{"compound": "KNb5O13", "space_group": "Pbcm", "method": "r2SCAN meta-GGA", "vertical energy spacing from the valence band edge to the next band below [eV]": 0.01, "smallest splitting between the lowest and next conduction bands near the conduction band minimum [eV]": 0.00, "minimum splitting between the top two valence bands near the VBM [eV]": 0.00, "abs(Ec↑ − Ec↓) [eV]": 0.00, "energy separation between the VBM and the opposite-spin valence band edge [eV]": 0.00}
{"compound": "LuMgCo₂B₈", "space_group": "No. 38", "method": "PBEsol, at 300 K with vibrations", "finite-temperature volume V at 300 K (DFT-PBEsol, vibrations included) [Å³/atom]": 8.74}
{"compound": "ordered Ta₀.₅Nb₀.₅NI", "space_group": "No. 25", "method": "r2SCAN+rVV10", "width of the transparency window above the lowest plasmon [eV]": 0.13, "width of the hyperbolic energy window [eV]": 1.23, "chroma in the L*a*b* color space": 17, "lightness L*": 64, "a* value": 15, "b* (yellowness/blueness)": 8}
{"compound": "RbNaMg2F6", "space_group": "I4mm", "method": "r2SCAN meta-GGA", "remark": "without LO-TO splitting", "highest-frequency Γ mode without LO–TO splitting [cm-1]": 501}
{"compound": "YSeF", "space_group": "Pmmn", "method": "r2SCAN+D4", "wavenumber of the lowest optical phonon at the Γ point [cm-1]": 71, "wavenumber of the highest vibrational mode at the Brillouin zone center with TO–LO splitting [cm-1]": 447}
{"compound": "AgSn₂Se₂I", "space_group": "No. 160", "method": "r2SCANh", "calculated bandgap [eV]": 1.5}
{"compound": "CaGeH", "space_group": "No. 166", "method": "r2SCAN meta-GGA", "ρ_calc [g/cm^3]": 3.46, "formation energy with respect to competing phases [meV per atom]": 36, "cohesive energy [eV/atom]": 3.35, "density of states at the Fermi level [per eV per atom]": 0.07}
{"compound": "NaCl-type NaBr", "system": "temperature: 300", "method": "Boltzmann equation in PET-MAD, on a structure that the potential relaxed and DFT didn't", "relative coherence contribution to the lattice thermal conductivity at 300 K (BTE, machine-learned potential) [%]": 3, "four-phonon scattering rate normalized to the total rate for heat-carrying phonons at 300 K (BTE with MLP force constants) [%]": 30, "MLIP-BTE mean free path Λ50 at 50% thermal conductivity accumulation at 300 K [nm]": 24.0}
{"compound": "Li3In2", "space_group": "R-3m", "method": "anisotropic Eliashberg theory in PBEsol", "Tc (aniso. Eliashberg) [K]": 0.0}
{"compound": "NaLaO₂", "space_group": "No. 166", "method": "r2SCAN meta-GGA", "cell volume per atom [Å³/atom]": 16}
{"compound": "Sr₃SnTe₄", "space_group": "No. 139", "system": "gap: HSE06, wavelength: 589, thickness: 500", "method": "r2SCAN with independent particles and HSE06's gap", "difference in optical absorption threshold between polarizations [eV]": 1.33, "abs. coeff. (589 nm) [per μm]": 56.04, "theoretical maximum solar cell efficiency for a film 500 nm thick [%]": 33.0, "high-frequency dielectric constant ε∞ in the independent-particle approximation": 9.15}
{"compound": "Li2ZnSnS4", "space_group": "Pc", "method": "HSE06 hybrid DFT", "calculated smallest direct band-gap energy Eg,dir [eV]": 3.38, "experiment": "band gap 2.87 eV (powder, diffuse reflectance)"}